Computed values

crystal	space group	case	theory	result	experiment
VAlB3	P-3m1	neutral Al vacancy, Al-rich	DFT-r2SCAN	formation energy E<sub>f</sub> 1.19 eV	-
VMo2B4	Immm	(010) surface	DFT-r2SCAN	specific surface energy 3.12 J/m2	-
SmNb<sub>4</sub>S<sub>8</sub>	P6<sub>3</sub>/mmc, #194	-	DFT-r2SCAN	shear modulus 46 GPa; Young's modulus 114 GPa	-
KTi2VSb5	Cmmm	-	r2SCAN+rVV10	magnetization M 0.00 μB per atom	-
Sc<sub>3</sub>Zr<sub>4</sub>CuSi<sub>5</sub>AsS<sub>5</sub>	Cmcm, #63	-	DFT-r2SCAN	D<sub>calc</sub> 4.70 g/cm3; energy above the lowest-energy combination of other phases 58 meV atom⁻¹; cohesive energy (E<sub>coh</sub>) 5.54 eV per atom; DOS(E<sub>F</sub>) 0.26 per eV per atom	-
NaLiS	P4/nmm	-	DFT-HSE06	calculated direct band gap 4.21 eV	-
NbW<sub>3</sub>Mo<sub>2</sub>	Imma, #74	(332) facet	DFT-r2SCAN	workfunction 4.06 eV	-
BaCu<sub>4</sub>AsS<sub>2</sub>	P4/mmm, #123	-	DFT-r2SCAN	magnetization M 0.00 μB per atom	-
ZrCuGa	F-43m, #216	-	DFT-r2SCAN	K<sub>0</sub> 123 GPa	-
Na<sub>3</sub>ScGe<sub>2</sub>Se<sub>6</sub>	P312, #149	-	r2SCAN+rVV10	shear modulus 20 GPa; Young's modulus 50 GPa	-
BaSr<sub>4</sub>Te<sub>5</sub>	I4/mmm, #139	-	r2SCAN+rVV10	magnetization M 0.00 μB per atom	-
SiO<sub>2</sub>	C2/m, #12	-	r2SCAN+rVV10	volume 13.8 Å^3/atom	SiO2 (P3121): volume 12.62 Å³/atom (diffraction)